Calculated properties

We ran N12 on AlB2-type TaB2 (P6/mmm) and found that its density of states within about 0.4 eV of the Fermi level is 0.342 states/eV per atom. We ran HSE12s on ordered Hg₀.₅Zn₀.₅Se (R3m, #160) and found that its volume is 26 Å³ per atom. We ran r²SCAN on CdY2ScN (P4/mmm) and found that its density is 5.557 g/cm³, its mean distance to the nearest neighbour is 2.516 Å, its lattice constant a is 4.842 Å, its lattice constant c is 4.451 Å and its mean distance from the Cd site to its 12 nearest neighbours is 3.333 Å. We ran GGA-PBEsol on HfNi2Si2 (I4/mmm) (+2% uniaxial strain along [001], other dimensions held) and found that its density of states within about 0.2 eV of the Fermi level is 0.572 states/eV per atom, its Drude plasma energy (mean over directions) is 5.251 eV, its Drude plasma energy (in the basal plane) is 4.542 eV, its Drude plasma energy (along c) is 6.439 eV, its resistivity times mean free path, ρλ (mean over directions) is 9.833 10⁻¹⁶ Ω m² and its resistivity times mean free path, ρλ (in the basal plane) is 12.04 10⁻¹⁶ Ω m². When Ba₂Pt (R3̄m, #166) is calculated with GGA-PBEsol (remark: doubtful: two programs disagree under PBEsol), the energy of formation is -0.6 eV per atom. As measured, InAs (F-43m) has a formation enthalpy of -58.6 kJ/mol (298 K). When indium(III) arsenide (InAs) (I4/m, #87) is calculated with LDA (remark: doubtful: it includes the strain energy of another functional's geometry), the energy of formation is 0.1 eV per atom. When CuBiS2 (Pnma) is measured, the volume is 21.81 Å³/atom (diffraction). We ran HSE12s on CuBiS₂ (I4̄2d, #122) and found that its volume is 25 Å³ per atom. We ran r²SCAN on Fe₃Sn₂Pb (P6̄m2, #187) and found that its net moment is 1.3 μB per atom. When YPdAs (F4̄3m, #216) is calculated with LDA, the volume is 20 Å³ per atom. When Mn₂OsSi (Pmmm, #47) ((100)-plane biaxial strain: -1.2%) is calculated with GGA-PBEsol (remark: doubtful), the longest distance from Os to its first shell of neighbours is 2.501 Å and the strain normal to the (100) plane is 1.218 %. We ran GGA-PBEsol on Cs₂LiInCl₆ (P3̄m1, #164) and found that its mean electron mass is 0.67 electron masses. We ran PBEsol on HSE06 bands + spin-orbit coupling on In₂AlP₂As (P3m1, #156) ((0001)-plane biaxial strain: -0.5%) and found that its electron mobility at 300 K (mean over directions) is 3026 cm²/(V s), its electron mobility at 300 K (in the strained plane, on average) is 3076 cm²/(V s), its electron mobility at 300 K (normal to the strained plane) is 2926 cm²/(V s), its hole mobility at 300 K (mean over directions) is 214.5 cm²/(V s), its hole mobility at 300 K (in the strained plane, on average) is 272.7 cm²/(V s) and its hole mobility at 300 K (normal to the strained plane) is 98.21 cm²/(V s). When PtAu₂Zn₃ (P4/mmm, #123) is calculated with r²SCAN+rVV10, the energy of formation is -0.3 eV per atom. When Ba₃GaO (Pm3̄m, #221) (fixed Ca₃GaO cell) is calculated with WC, the density of states within about 0.2 eV of the Fermi level is 0.754 states/eV per atom. When ordered Hf₀.₅Ti₀.₅O₂ (Pmc2₁, #26) is calculated with r²SCAN, the lowest optical phonon at the zone centre (negative if imaginary) is 28.02 cm⁻¹, the mean lattice thermal conductivity at 300 K is 3.080 W/(m K) and the mean lattice thermal conductivity at 300 K with a single isotope of each element is 3.083 W/(m K). We ran optB88-vdW on RbNaMgCl₄ (I4mm, #107) (remark: doubtful: it includes the strain energy of another functional's geometry) and found that its energy of formation is -2.1 eV per atom. When ZrWCoSi2 (I-4m2) (+3% biaxial strain in the (110) plane) is calculated with r²SCAN, the volume is 16 Å³ per atom. When LiCu₆Ge (P6̄m2, #187) (fixed PdCu₆Ge cell) is calculated with r²SCAN, the resistivity at 300 K is 11 μΩ cm. We ran GGA-PBEsol on K2Be2PAs (P-6m2) and found that its elastic constant C13 is 9.20 GPa, its elastic constant C33 is 71.46 GPa, its elastic constant C44 is 20.85 GPa, its Poisson's ratio (Hill average) is 0.197, its longitudinal speed of sound in a polycrystal is 5.883 km/s and its transverse speed of sound in a polycrystal is 3.613 km/s. We ran optB88-vdW on BaSrTa₄O₁₂ (P2/m, #10) and found that its mean electron mass is 0.97 electron masses. When ZrPd₂Al (Fm3̄m, #225) (fixed ZrPd₂In cell) is calculated with HSE06 (remark: without LO-TO splitting), the top optical phonon is 204 cm⁻¹. When CrRh₃ (Pm3̄m, #221) is calculated with rVV10, the density of states within about 0.2 eV of the Fermi level is 1.009 states/eV per atom, the mean Fermi velocity is 4.458 10⁵ m/s, the spin polarisation near the Fermi level is 37.77 % and the largest spin moment on one atom is 1.824 μB. When LaPdHgGa2 (I-4m2) is calculated with BEEF-vdW, the volume is 22 Å³ per atom. We ran r²SCAN on LiAgF₂ (R3̄m, #166) and found that its volume is 12 Å³ per atom.